TiO2 in P6_422, no. 181, -1% biaxial strain in the (0001) plane | Buckingham (force field) | average volume per atom 21 Å³/atom [experiment: unstrained TiO2 (P42/mnm): volume = 10.41 Å³/atom (diffraction)]